{"compound": "tetragonal Rb2CsScF6", "space_group": "#87", "system": "under biaxial strain of +1.2% in the (110) plane", "method": "DFT (r2SCAN)", "remark": "doubtful", "harmonic mean of the directional hole effective masses [m₀]": 3.494}
{"compound": "orthorhombic ordered Ge0.5Si0.5O2", "space_group": "#65", "method": "PBE+U", "average electron effective mass [m₀]": 0.33}
{"compound": "monoclinic Na3BN2", "space_group": "#14", "system": "ε_biax = +1.6% in the (100) plane, all other strains zero", "method": "DFT (r2SCAN)", "average electron effective mass [m₀]": 0.46}
{"compound": "tetragonal SrCaVO4", "space_group": "#107", "system": "-1.6% [001] uniaxial strain", "method": "DFT-PBEsol", "N(E) within ~0.2 eV of EF [states/eV per atom]": 0.345, "DOS spin polarization near EF [%]": 81.87, "maximum site-projected spin moment [μ_B]": 0.543, "E_strained − E_unstrained [meV/atom]": 2.280, "uniaxial stress (+ tensile, − compressive) [GPa]": -3.201}
{"compound": "rhombohedral InAlAsSb", "space_group": "#160", "system": "-1.5% [0001] uniaxial strain", "method": "DFT-PBE", "remark": "without LO-TO splitting", "top zone-centre optical mode [cm⁻¹]": 336}
{"compound": "Pd3Ir", "space_group": "Pm-3m", "method": "DFT-PBEsol", "N(E) within ~0.2 eV of EF [states/eV per atom]": 1.380, "polycrystalline shear modulus in the Voigt-Reuss-Hill approximation [GPa]": 98.20, "isotropic Young's modulus in the Voigt–Reuss–Hill (VRH) scheme [GPa]": 260.6, "C11 [GPa]": 334.8, "C12 [GPa]": 208.4, "C44 [GPa]": 132.0}
{"compound": "orthorhombic ZrS2", "space_group": "#29", "experiment": "ZrS2 (1T, P-3m1): band gap 1.7 eV", "method": "rev-vdW-DF2", "theoretical electronic band gap [eV]": 0.87}
{"compound": "rhombohedral ordered InTe0.5S0.5", "space_group": "#166", "system": "at 1.5 GPa", "method": "PBEsol+D3(BJ)", "N(E) within ~0.2 eV of EF [states/eV per atom]": 0.455, "average vF [10⁵ m/s]": 7.729}